compound  observed  method  formation enthalpy [eV/atom]
C15 YRh2  formation enthalpy = -196.2 kJ/mol (powder, direct synthesis calorimetry at 1473 K)  r²SCAN+D3  -0.78